| Crystal | Symmetry | Case | Theory | Remark | Result | measured |
|---|---|---|---|---|---|---|
| YH3O3 | P63, No. 173 | Ca_Y, sublattice concentration 1/4 | DFT-PBE | doubtful: the moment doesn't fit the electron count, so bands are partly filled on this k-mesh | net μ_spin per cell 0.534 μB; largest on-site spin moment 0.049 μB | - |
| GaSb | - | (110) surface, 11.0 Å thick film | hybrid DFT (HSE06) | - | computed minimum vertical band gap 1.240 eV | bulk GaSb (zinc blende, F-43m): band gap = 0.81 eV (0 K, temperature-dependent photoluminescence) |
| In4AlP2As3 | C2, No. 5 | - | DFT-PBEsol | - | shortest interatomic distance 2.381 Å | - |
| SnSiGe2 | P-4m2, No. 115 | - | DFT-PBEsol | - | bulk modulus 64 GPa | - |